First-principles data

Crystal, Space group, System, Functional, Remark, Result, experimental value
RhTe₂ (rhodium ditelluride), C2/m, -, "PET-OMAD, Reuss's bound at 300 K (on a structure that the potential relaxed and DFT didn't)", -, "KR (300 K, MLIP) 75 GPa", -
LaRhSi, P2₁3, -, DFT-r2SCAN, -, ρ_calc 6.86 g/cm^3; energy relative to competing phases -35 meV/atom; atomization energy per atom 5.73 eV per atom; total DOS at the Fermi energy 0.31 per eV per atom, -
rhombohedral lanthanum gallium oxide, R3̄c, -, DD-RSH-CAM with spin-orbit coupling, -, theoretical Eg 6.52 eV, LaGaO3 (Pnma): band gap = 4.4 eV
Li₆AlSn, P4/mmm, -, DFT-r2SCAN, -, smallest principal plasma frequency ħω_p 5.32 eV; integrated solar absorptance A_sol of an optically flat surface 30 %; plasmonic figure of merit −ε′/ε″ at 800 nm 3.96; spectral reflectance at 800 nm 89 %; luminous transmittance in daylight (10 nm film) 82 %; reflectance difference between polarizations at 800 nm 2 points, -
Na₆Li₂Hg, I4/mmm, -, DFT-r2SCAN, -, ρ_calc 2.14 g/cm^3; energy relative to competing phases 17 meV/atom; atomization energy per atom 1.21 eV per atom; total DOS at the Fermi energy 0.41 per eV per atom, -
Ca₂Pd₂In, C2/c, -, r²SCAN+rVV10, -, E_f -0.75 eV per atom, -
tetragonal bismuthyl chloride, -, -, DFT-HSE06, -, magnetic moment 0.00 μB per atom, -
Rb₂ZnTe₃, C2/m, -, "r²SCAN, of the electrons alone", -, index of refraction 2.281; birefringence 0.456, -
HfSnTe4, Cmc21, -, HSE06+D3, -, E_f -0.60 eV per atom, -
AgBiTe2, R-3m, -, r²SCAN+rVV10, -, volume per atom 29.1 A^3/atom, AgBiTe2 (P-3m1): volume = 29.89 Å³/atom (diffraction)
La₂AcIn, P4/mmm, -, r²SCAN+rVV10, -, E_f -0.35 eV per atom, -
Sb₂SeS₂, P3m1, -, DFT-r2SCAN, without LO-TO splitting, highest phonon wavenumber at q = 0 (without LO–TO splitting) 267 cm-1, -
ZrTi₂Ga₄, I4/mmm, -, linear response in r²SCAN, -, electron-phonon mass enhancement parameter λ 0.44, -
NaCl-type lithium iodide, -, -, r²SCAN+rVV10, -, pressure dependence of the mean index of refraction d⟨n⟩/dP 27.51 10⁻³ per GPa; stress-optical constant C_max 6.47 per TPa; maximum M2 (longitudinal acoustic mode) 14.6 10⁻¹⁵ s³/kg, -
RbP₂N₃F₂, Fdd2, temperature: 300, "Boltzmann equation in PET-MAD, on a structure that the potential relaxed and DFT didn't", -, "average lattice thermal conductivity at 300 K from the Boltzmann transport equation with a machine-learned potential 2.12 W/mK; largest principal value of the lattice thermal conductivity tensor at 300 K (machine learning interatomic potential, phonon BTE) 2.58 W/mK; LTC in the most thermally resistive direction at 300 K from the phonon Boltzmann equation with MLIP force constants 1.56 W/mK; max-to-min anisotropy ratio of the phonon thermal conductivity at 300 K from BTE calculations with a machine-learned force field 1.65; orientation-averaged phonon thermal conductivity at 300 K excluding phonon-isotope scattering (BTE with MLIP force constants) 2.12 W/mK; average phonon linewidth as a percentage of frequency at 300 K from a BTE calculation with a machine learning potential (MLP) 2.7 %", -
Zn2BeI6, C222, -, r²SCAN+rVV10, -, volume per atom 34.8 A^3/atom, -